HSE run on As2Os2O7 [Fd-3m] finished: theoretical band gap E_g = 0.3 eV
GGA-PBE run on HfTi2ZrO8 [Pmm2], +1.8% shear strain between [010] and [001] finished: theoretical minimum vertical band gap = 2.245 eV
GGA-PBE run on MnFePtNi [No. 47], uniaxial strain ε = -3% along [100] finished: DOS near E_F (about ±0.2 eV) = 1.057 states/eV per atom, near-E_F spin polarization = -50.71 %, largest local magnetic moment (spin contribution) = 3.394 μB, strain energy E_s = 4.197 meV per atom, axial stress under uniaxial loading (tensile positive) = -3.484 GPa
EAM (force field) run on Fe4Ni [Fmmm], -1% biaxial strain in the (001) plane finished: V/N = 12 Å^3/atom
MACE-MPA-0 (machine-learned potential) run on willemite-II Si3N4 [I-43d], -2.4% uniaxial strain along [111] finished: V/N = 10 Å^3/atom [experiment: unstrained Si3N4 (P63/m): volume = 10.42 Å³/atom (diffraction)]
r²SCAN run on PbMg3S4 [No. 160], at 3 GPa finished: V/N = 24 Å^3/atom
GGA-PBEsol run on GaAl2N3 [No. 156] finished: static relative permittivity = 9
GGA-PBE run on TiCoGe [No. 189] (remark: doubtful: the average over energy may be far from the value at the Fermi level itself, and can even change the other way) finished: DOS near E_F (about ±0.2 eV) = 0.805 states/eV per atom, near-E_F spin polarization = 12.69 %
GGA-PBE run on VPtNi [Imm2], -3.6% biaxial strain in the (010) plane finished: V/N = 13 Å^3/atom
PET-OMat-S (machine-learned potential) run on WNb2 [No. 164] finished: V/N = 17 Å^3/atom
GGA-PBE run on cristobalite-type BPO4 [No. 82], ε_biax = -2% in the (001) plane finished: softest optical mode frequency at q = 0 (negative if unstable) = 228.4 cm^-1, mean clamped-ion dielectric constant = 2.628, isotropically averaged refractive index n(λ → ∞) = 1.621, birefringence (n_e − n_o) = 0.016 [experiment: unstrained BPO4 (I-4): size of the birefringence = 0.0052 (at 1014 nm); unstrained BPO4 (high-cristobalite type, I-4): refractive index = 1.597 (at 589 nm, mean index); unstrained BPO4 (tetragonal I-4): electronic permittivity = 2.7 (single crystal, in the basal plane, 300 K, FTIR reflectivity)]
PET-OMAD-S (machine-learned potential) run on KLaTi2O6 [P4/mmm], +2% biaxial strain in the (001) plane finished: V/N = 12 Å^3/atom
r²SCAN run on Sn3Ge5 [Pm] finished: V/N = 27 Å^3/atom
PET-OMat-S (machine-learned potential) run on HfZrNi6 [No. 187] (remark: without LO-TO splitting) finished: highest optical phonon frequency at Γ = 250 cm^-1
GGA-PBEsol run on Ca2NH [No. 164], using the Ca2NF cell parameters finished: mean nearest-neighbour (NN) spacing = 2.426 Å, mean distance d_avg of the 6 nearest atoms from the H site = 2.640 Å
DFT-LDA run on SnSi4C5 [No. 44], +1% biaxial strain in (001), no Poisson relaxation finished: theoretical band gap E_g = 1.0 eV